Calculated properties

We ran HSEsol on LaSb5O12 in #166 (-2.4% biaxial strain in the (0001) plane) and found that its calculated minimum vertical band gap is 4.757 eV.

When Ge2InSbTe5 in #8 (+4.5% biaxial strain in the (100) plane) is calculated with PW91, the calculated minimum vertical band gap is 0.340 eV.

When InYAl4N6 in #156 is calculated with LDA, the calculated minimum vertical band gap is 1.623 eV.

We ran PBE0 on Cs6OBr4 in R-3c and found that its calculated minimum vertical band gap is 3.824 eV.

We ran GW (G0W0 from LDA) on tetragonal PbTiO3 in #99 (+2% biaxial strain in the (001) plane) and found that its calculated minimum vertical band gap is 3.297 eV.

We ran GW (G0W0 from PBE) on PtS in #131 and found that its calculated minimum vertical band gap is 1.335 eV. In the lab, it shows a band gap of 0.64 eV (tetragonal, B17, polycrystal, thermal gap, p-type).

When SiAsCl in #46 (at 1.5 GPa) is calculated with HSE06@PBE, the calculated minimum vertical band gap is 1.546 eV.

We ran PBE+D3 on α-quartz SiO2 in #152 and found that its calculated minimum vertical band gap is 6.067 eV. When SiO2 (P42/mnm) is measured, the optical gap is 8.75 eV (single crystal, 290 K, optical absorption threshold).

We ran vdW-DF on AsGa2Al5N8 in #111 and found that its calculated minimum vertical band gap is 1.177 eV.

We ran PBE0@PBE on Ga3AlO6 in Cm (at 12 GPa) and found that its calculated minimum vertical band gap is 5.753 eV. Experimentally, Al0.5Ga1.5O3 (alloy, monoclinic beta, C2/m) has a band gap of 5.15 eV (film, XPS energy loss onset).

We ran GFN1-xTB (tight binding) on ordered Si2.5Ge0.5N4 in #9 (+1% biaxial strain in the (001) plane) and found that its calculated minimum vertical band gap is 3.944 eV.

We ran PBE+D3 on LiAgClBr in #123 (+2.4% biaxial strain in the (100) plane) and found that its calculated minimum vertical band gap is 3.095 eV.

When cubic perovskite LaAlO3 is calculated with r2SCAN+D3(BJ), the calculated minimum vertical band gap is 4.141 eV. In the lab, LaAlO3 (R-3c) shows a band gap of 5.6 eV (single crystal, optical measurement).

When AlGaN2 in R-3m is calculated with PW91, the calculated minimum vertical band gap is 2.855 eV.

When AlB2N3 in #8 (-2.4% biaxial strain in the (001) plane) is calculated with HSE06@PBE, the calculated minimum vertical band gap is 5.366 eV.

When YScInN3 in #156 (+2.4% shear strain between [11-20] and [0001]) is calculated with HSEsol, the calculated minimum vertical band gap is 3.122 eV.

When ordered Na0.5Li0.5TaO3 in #25 is calculated with PBE, the calculated minimum vertical band gap is 2.329 eV.

We ran r2SCAN on RuSi in #198 (on the lattice of CoSi) and found that its calculated minimum vertical band gap is 0.329 eV.

When ordered Na2AuSb0.5As0.5 in #38 is calculated with PBEsol+D3(BJ), the calculated minimum vertical band gap is 0.297 eV.

When Li2ZrN2 in #164 (-1.5% uniaxial strain along [11-20]) is calculated with PW91, the calculated minimum vertical band gap is 2.277 eV.

When MgSnO2 in Imma (-3.6% uniaxial strain along [010]) is calculated with PBE+D3(BJ), the calculated minimum vertical band gap is 1.864 eV.

We ran HSE06@PBE on YTaO4 in I-4m2 and found that its calculated minimum vertical band gap is 4.912 eV. As measured, YTaO4 (C2/c) has a band gap of 5.0 eV (transmittance).

When α-quartz GeO2 in #152 is calculated with HSE06, the calculated minimum vertical band gap is 5.404 eV. When it is measured, the band gap is 6.6 eV (hexagonal, quartz type).

We ran LDA on Sc2Ge2Se2S3 in #156 and found that its calculated minimum vertical band gap is 0.718 eV.

When Cs3BiCl6 in Fm-3m is calculated with PBEsol, the calculated minimum vertical band gap is 3.858 eV.

We ran HSE06@PBE on Mg3Zn3S5Se in #156 and found that its calculated minimum vertical band gap is 2.882 eV.

We ran HSE06 on a sheet of In2SbBr (on the lattice of In2SbCl) and found that its calculated minimum vertical band gap is 1.948 eV.

We ran WC on ordered LuGa0.5Al0.5O3 in #8 and found that its calculated minimum vertical band gap is 3.142 eV.

We ran HSE06@PBE on SbI3 in #173 (-2.4% uniaxial strain along [11-20]) and found that its calculated minimum vertical band gap is 2.462 eV. As measured, unstrained SbI3 (R-3) has a band gap of 2.2 eV.

We ran PW91 on ordered Ge0.625Si0.375 in #156 and found that its calculated minimum vertical band gap is 0.293 eV.

When AgSbSeTe in P3m1 (-2% biaxial strain in the (0001) plane) is calculated with PW91 (remark: doubtful), the calculated minimum vertical band gap is 0.534 eV.

We ran PBEsol on SnPbZrTiO6 in #44 (-2.4% biaxial strain in the (001) plane) (remark: doubtful: the cell isn't fully relaxed) and found that its calculated minimum vertical band gap is 2.260 eV.